When Mo2RuNi (Pmmm, no. 47) is calculated with MACE-MPA-0 (machine-learned potential), the volume per atom is 14.0 Å3/atom.

We ran DFT (PBEsol) on Si2Se3O (C2, no. 5) and found that its effective mass of electrons is 0.57 m_0.

We ran PET-OMat-S (machine-learned potential) on Ni4Sn5Ge3 (P-43m, no. 215) (+2.4% uniaxial strain along [001]) and found that its elastic strain energy is 2.939 meV atom⁻¹ and its σ_uniaxial (tensile > 0) is 2.057 GPa.

When NaNCO (R-3, no. 148) is calculated with HISS+SOC, the calculated smallest valence-to-conduction band gap at the same k-point is 6.963 eV.

When MgAl2S4 (P-42m) is calculated with DFT-LDA, the volume per atom is 20.8 Å3/atom. When MgAl2S4 (Pnma) is measured, the volume is 19.10 Å³/atom (diffraction).

We ran r2SCAN meta-GGA on V3Cu4 (P6/mmm, no. 191) and found that its volume per atom is 12.6 Å3/atom.

When Fr2CuAgTiS4 (C222, no. 21) is calculated with r2SCAN meta-GGA, the volume per atom is 27.5 Å3/atom.

When AlInF4 (C2/c, no. 15) is calculated with PET-MAD-S 1.6 (machine-learned potential) (remark: without LO-TO splitting), the highest-frequency Γ mode without LO–TO splitting is 637 1/cm.

We ran r2SCAN meta-GGA on Ag3TaS2Te2 (C2, no. 5) and found that its directionally averaged hole effective mass (harmonic mean) is 0.737 m_0, its VRH shear modulus G is 9.17 GPa, its Hill-averaged Young's modulus is 25.78 GPa, its Poisson's ratio from the Hill-averaged bulk and shear moduli is 0.406 and its v_L (polycrystal) is 3.057 km/s.

When KRbNaBiF6 (F-43m, no. 216) is calculated with SevenNet-l3i5 (machine-learned potential), the volume per atom is 18.9 Å3/atom.

We ran r2SCAN meta-GGA on NaK4NBr2 (R-3m, no. 166) and found that its ΔE_f is -0.74 eV per atom.

We ran DFT-LDA on PbZn2HgSe2Te2 (Cm, no. 8) and found that its bulk modulus B is 34 GPa.

When Ni5Al (Cmmm) (-3% uniaxial strain along [001]) is calculated with DFT-LDA, the N(E) within ~0.2 eV of E_F is 1.187 states/eV per atom, the spin polarisation of the electronic states near the Fermi level is -42.72 % and the maximum atom-resolved spin moment is 0.266 μ_B.

When Sn3PbF4Br4 (Cm, no. 8) is calculated with r2SCAN+rVV10, the ΔE_f is -1.78 eV per atom.

We ran SCAN on SrLiBi (P63/mmc, no. 194) and found that its effective mass of electrons is 0.34 m_0.

When ScAlN2 (P3m1) (-2.25% uniaxial strain along [11-20]) is calculated with r2SCAN meta-GGA, the unit-cell edge length a is 3.316 Å, the c lattice constant is 5.238 Å, the D_calc is 3.374 g/cm³, the mean distance to the closest neighbouring atom is 1.933 Å, the shortest Sc–neighbor distance in the first coordination shell is 2.020 Å and the longest Sc bond length in the first coordination shell is 2.160 Å.

We ran HSEsol on Mg2PtRhCu4 (I4/mmm, no. 139) and found that its calculated bandgap energy is 0.00 eV.

When MgCa2F6 (P-31m, no. 162) (+3% uniaxial strain along [0001]) is calculated with DFT (PBEsol) (remark: without LO-TO splitting), the highest-frequency Γ mode without LO–TO splitting is 422 1/cm.

We ran PET-OMat-S (machine-learned potential) on InAl3BP5 (R3m) and found that its VRH shear modulus G is 42.53 GPa, its Hill-averaged Young's modulus is 108.7 GPa, its elastic constant C11 is 132.8 GPa, its elastic constant C12 is 52.36 GPa, its elastic constant C13 is 46.58 GPa and its elastic constant C33 is 184.8 GPa.

When MnGa (Pm-3m, no. 221) is calculated with SevenNet-0 (machine-learned potential) (remark: without LO-TO splitting), the highest-frequency Γ mode without LO–TO splitting is 176 1/cm.

When tetragonal BaO2 (-3% biaxial strain in the (110) plane) is calculated with GW (G₀W₀@HSE06), the calculated bandgap energy is 4.34 eV.

We ran r2SCAN meta-GGA on wurtzite CdS (P63mc) (+2.25% shear strain between [0001] and [1-100]) (remark: without LO-TO splitting) and found that its highest-frequency Γ mode without LO–TO splitting is 296 1/cm. When CdS (F-43m) is measured, the highest zone-centre phonon is 246 cm⁻¹ (film, 4.1 nm, 100 K, in situ resonant Raman).

When PtAgCu2 (P2/m, no. 10) is calculated with EAM (force field), the lowest ω_opt(Γ) (< 0 if imaginary) is 64.76 1/cm.

We ran DFT (PBEsol) on Sn4SiGe5 (R3m, no. 160) (remark: without LO-TO splitting) and found that its highest-frequency Γ mode without LO–TO splitting is 355 1/cm.